DFT results

Calculations on a (001) thin film of Mo (molybdenum) (about 11 Å thick) with DFT (PBEsol) yield a computed energy gap of 0.00 eV. With HSE06@PBE, we obtain for Li$_{2}$ReCl$_{6}$ (#148) a magnetic moment per atom of 0.33 Bohr magnetons per atom. With MACE-MPA-0 (machine-learned potential), we obtain for the (11-20) surface of NaYO2 (R-3m) (6.8 Å film) a specific surface energy of 1.30 J m⁻². With r²SCAN+rVV10, we obtain for Ga$_{4}$AlPAs$_{4}$ (#119) (remark: doubtful: it includes the strain energy of another functional's geometry) an enthalpy of formation of -0.48 eV/atom. With HSE03, we obtain for bromine-site tellurium (Te$_{Br}$) in a sheet of Sc$_{2}$F$_{3}$Br$_{3}$ (1 in 12) a computed largest gap near E$_{F}$ of 1.649 eV, a computed electronic gap between occupied and empty levels of 1.474 eV, a M$_{tot}$ per cell of 1 Bohr magnetons and a highest spin magnetic moment among all atomic sites of 0.471 Bohr magnetons. With DFT (PBE), we obtain for the MoRu(11-20) surface (#187) (6.9 Å film) a specific surface energy of 2.65 J m⁻². With rev-vdW-DF2, we obtain for a nanosheet of α-germanium selenide (#62) (3 layers) a computed smallest valence-to-conduction band gap at the same k-point of 0.912 eV. Measurements on GeSe (Pnma) find a smallest direct gap of 1.52 eV (nanostructure, 4 layers, diffuse reflectance). Calculations on sulfur-site chlorine (Cl$_{S}$) (next to 3 Ti) in TiSnS$_{4}$ (#164) (1 in 16) with DFT-LDA (remark: doubtful) yield a M$_{tot}$ per cell of 0.000 Bohr magnetons and a highest spin magnetic moment among all atomic sites of 0.000 Bohr magnetons. With DFT (PBEsol), we obtain for the fcc titanium(111) surface (4.7 Å film) a computed energy gap of 0.00 eV. When bulk Ti (P63/mmc) is measured, the band gap is 0 eV (a metal, no gap). Calculations on a neutral S vacancy (next to 2 Mo and 1 W) in a sheet of WMoS4 (36-atom cell) with PBE0 yield an E$_{vac}$ − E$_{VBM}$ of 6.51 eV. With r2SCAN meta-GGA, we obtain for selenium-site arsenic (As$_{Se}$) (site 4 of 10) in Cd$_{8}$Zn$_{3}$HgS$_{2}$Se$_{10}$ (#1) (1 in 10) (remark: doubtful: it includes the strain energy of another functional's geometry) a substitution energy of 1.93 eV. Calculations on a nanosheet of Mo$_{3}$SeS$_{5}$ with PET-MAD-S 1.6 (machine-learned potential) yield an average in-plane Young's modulus Y$_{2D}$ of 120.2 N/m. Calculations on InGaNSb (#160) with PET-OMat-S (machine-learned potential) yield a mean atomic volume of 22.4 Å3/atom. With MACE-MPA-0 (machine-learned potential), we obtain for CdInAlO$_{4}$ (#160) a lowest zone-center optical phonon frequency (negative if imaginary) of 71.96 cm-1. Calculations on a neutral vacancy on the silicon sublattice (V$_{Si}$) (4-fold site) in Co$_{2}$NiSi$_{6}$ (#71) (36-atom cell) with r2SCAN meta-GGA yield a D(E) averaged from about 0.4 eV below to about 0.4 eV above E$_{F}$ of 0.284 states/eV per atom. Calculations on InGa$_{2}$P$_{2}$As (#8) with r2SCAN meta-GGA yield an electron effective mass m* of 0.08 m0. Calculations on the (110) surface of CoCuAl2 (P4/mmm) (12.2 Å film) with DFT-LDA yield a computed energy gap of 0.00 eV. Calculations on Ta$_{3}$NbC$_{4}$ (#221) with PET-OMAD-S (machine-learned potential) yield a mean atomic volume of 11.0 Å3/atom. With DFT (PBEsol), we obtain for the MnFeNi(11-20) surface (#156) (3.6 Å film) (remark: doubtful) a D(E) averaged from about 0.2 eV below to about 0.2 eV above E$_{F}$ of 1.051 states/eV per atom, a spin polarization near the Fermi level of -21.67 % and a highest spin magnetic moment among all atomic sites of 3.465 Bohr magnetons. With DFT (PBE), we obtain for the In$_{2}$GaPAs$_{2}$(11-20) surface (#156) (8.4 Å film) a conduction band minimum below the vacuum level of 4.02 eV. With rSCAN, we obtain for the ZrSi$_{3}$O$_{8}$(100) surface (#65) (9.1 Å film) (remark: doubtful: it includes the strain energy of another functional's geometry) a specific surface energy of 1.28 J m⁻². Calculations on a (010) slab of příbramite (copper antimony diselenide) (#62) (10.1 Å film) with DFT (PBEsol) yield an E$_{vac}$ − E$_{VBM}$ of 4.78 eV. In experiments on CuSbSe2 (Pnma), the ionisation energy is 4.88 eV (hydrazine solution-processed film). With DFT (PBE), we obtain for the InGa$_{2}$As$_{3}$(010) surface (#36) (3.5 Å film) an E$_{vac}$ − E$_{VBM}$ of 5.24 eV. Calculations on the In$_{2}$Al$_{3}$P$_{4}$As(11-20) surface (#160) (4.0 Å film) with DFT (PBEsol) yield a conduction band minimum below the vacuum level of 3.77 eV.